Simulation summary

compound	symmetry	case	method	remark	result	expt.
WS<sub>2</sub>	I-42d, No. 122	-	DFT (PBEsol)	-	calculated density 6.503 g/cm³; average distance from each atom to its closest neighbor 2.261 angstrom; length of lattice vector a 5.183 angstrom; lattice constant c 9.428 angstrom; mean bond length between the W site and its 4 nearest neighbours 2.261 angstrom	WS2 (hexagonal, P63/mmc): density 7.5 g/cm³ (298 K)
BiRuFe<sub>2</sub>O<sub>6</sub>	R3, No. 146	-	MACE-MPA-0 (machine-learned potential)	-	modulus of rigidity (Hill average) 35.76 GPa; Young's modulus (Voigt–Reuss–Hill average) 96.82 GPa; C<sub>11</sub> 176.5 GPa; C<sub>12</sub> 94.18 GPa; C<sub>13</sub> 83.68 GPa; C<sub>33</sub> 132.6 GPa	-
MnFe<sub>2</sub>Co<sub>2</sub>	Fmmm, No. 69	+2.25% (001) biaxial strain, out-of-plane dimension fixed	DFT (PBEsol)	-	electronic density of states near the Fermi level (within about 0.2 eV) 1.166 states/eV per atom; spin polarisation near the Fermi level 6.35 %; largest on-site spin moment 2.464 Bohr magnetons; direction-averaged in-plane stress σ<sub>ip</sub> (positive for tension) 8.700 GPa	-
PtAu<sub>2</sub>CoSi<sub>4</sub>	Pm, No. 6	-	DFT (PBEsol)	-	electronic density of states near the Fermi level (within about 0.2 eV) 0.365 states/eV per atom	-
hcp Ag	P6<sub>3</sub>/mmc, No. 194	-	revTPSS	-	electronic density of states near the Fermi level (within about 0.2 eV) 0.280 states/eV per atom; mean carrier speed at the Fermi energy 13.32 10⁵ m/s	-
ScCo4Si	P-6m2	+2.4% biaxial strain in the (0001) plane	PET-OMat-S (machine-learned potential)	-	V/N 13.2 Å³ per atom	-
ordered NiSe<sub>0.5</sub>S<sub>0.5</sub>	P-6m2, No. 187	-	rSCAN	doubtful: the average over energy may be far from the value at the Fermi level itself, and can even change the other way	electronic density of states near the Fermi level (within about 0.2 eV) 0.640 states/eV per atom	-
TaWS<sub>3</sub>Te	P3m1, No. 156	-	LDA (VWN)	-	electronic density of states near the Fermi level (within about 0.2 eV) 0.449 states/eV per atom	-
Zn5S2SeTe2	F222	-	DFT (PBE)	-	calculated density 4.940 g/cm³; average distance from each atom to its closest neighbor 2.485 angstrom	-
LaTaO<sub>4</sub>	Cmmm, No. 65	-	SevenNet-l3i5 (machine-learned potential)	-	V/N 15.1 Å³ per atom	LaTaO4 (Cmc21): volume 13.70 Å³/atom (diffraction)
AgCuIn<sub>2</sub>Se<sub>4</sub>	Ama2, No. 40	-	DFT (r2SCAN)	doubtful: it includes the strain energy of another functional's geometry	formation energy from the elements -0.49 eV per atom	-
PbSnO2	I-4m2	-	SevenNet-l3i5 (machine-learned potential)	doubtful: it includes the strain energy of another functional's geometry	energy difference ΔE with respect to the Pmma ordered configuration 2.895 meV per atom	-
ordered Ge<sub>0.375</sub>Si<sub>0.625</sub>	P3m1, No. 156	-1% biaxial strain parallel to (0001)	Tersoff (force field)	without LO-TO splitting	highest-frequency Γ mode without LO–TO splitting 524 cm⁻¹	-
ordered Ga<sub>0.5</sub>Al<sub>0.5</sub>As	P3m1, No. 156	-	DFT (PBE)	-	modulus of rigidity (Hill average) 39.20 GPa; Young's modulus (Voigt–Reuss–Hill average) 97.66 GPa; C<sub>11</sub> 121.9 GPa; C<sub>12</sub> 41.26 GPa; C<sub>13</sub> 27.38 GPa	-
ordered MgS<sub>0.25</sub>Se<sub>0.75</sub>	P3m1, No. 156	-	MS2	doubtful: it includes the strain energy of another functional's geometry	formation energy from the elements -1.42 eV per atom	-
Ba2YBiO6	P4/mmm	P4/mmm order with 67% unlike pairs	DFT (PBEsol)	-	V/N 15.8 Å³ per atom	Ba2YBiO6 (Fm-3m): volume 15.73 Å³/atom (diffraction)
Li<sub>3</sub>Ta<sub>2</sub>NbO<sub>9</sub>	P-3m1, No. 164	-	HSE06@PBE	-	calculated band gap 3.79 eV	-
Ti<sub>3</sub>Sn	Pm-3m, No. 221	uniaxial [001] strain of +1.5%, laterally clamped	DFT (PBE)	-	frequency of the lowest Γ-point optical mode (negative values denote imaginary frequencies) 146.7 cm⁻¹	-
KNaO	F-43m, No. 216	-	PW91	-	V/N 18.9 Å³ per atom	-
NbMo<sub>3</sub>	Cmmm, No. 65	ε_[010] = -1%, uniaxial	optB88-vdW	-	V/N 16.2 Å³ per atom	-
ordered W<sub>0.5</sub>Mo<sub>0.5</sub>S<sub>2</sub>	P-6m2, No. 187	+1.5% biaxial strain parallel to (0001)	optB88-vdW	-	frequency of the lowest Γ-point optical mode (negative values denote imaginary frequencies) 20.62 cm⁻¹	-
ScMnCo	Imma, No. 74	-	BLYP	not the ground state	electronic density of states near the Fermi level (within about 0.2 eV) 0.908 states/eV per atom; spin polarisation near the Fermi level 4.40 %; largest on-site spin moment 0.900 Bohr magnetons	-
ZrGeO<sub>4</sub>	P-4m2, No. 115	-	GW (G0W0@PBE)	-	calculated band gap 2.01 eV	-
EuZn2Sb2	P-3m1	at 6 GPa	RPBE	-	net magnetization 1.40 μB/atom	EuZn2Sb2 (trigonal, P-3m1) at ambient pressure: saturation moment per atom 1.318 μB (single crystal, in a saturating field, 1.72 K, SQUID magnetisation)
WTi<sub>3</sub>Si<sub>4</sub>	Pmm2, No. 25	-	PET-MAD-S 1.6 (machine-learned potential)	-	frequency of the lowest Γ-point optical mode (negative values denote imaginary frequencies) 65.61 cm⁻¹	-
Ni<sub>2</sub>ZnPb	Fm-3m, No. 225	-	DFT (PBEsol)	-	incompressibility 130 GPa	-
LiTaO<sub>3</sub>	Pm-3m, No. 221	-	HSE06@PBE	-	calculated smallest valence-to-conduction band gap at the same k-point 4.925 eV	LiTaO3 (R3c): smallest direct gap 4.9 eV (298 K)
Ga<sub>2</sub>AlSb<sub>3</sub>	Imm2, No. 44	-	HSE06@PBE	-	calculated band gap 0.80 eV	-
BaCaTi2O6	Pmm2	-	MACE-MPA-0 (machine-learned potential)	-	V/N 13.2 Å³ per atom	-
MgGeO<sub>2</sub>	P4mm, No. 99	at 1.5 GPa	rev-vdW-DF2	-	orientationally averaged effective hole mass (harmonic average) 1.163 m_e	-
CdZnS2	P-4m2	on the lattice of CdZnSe2	DFT (LDA)	-	calculated band gap 1.03 eV	-
GeSi<sub>2</sub>	P-3m1, No. 164	ε_[1-100] = -2.4%, uniaxial	DFT (PBEsol)	-	V/N 20.6 Å³ per atom	-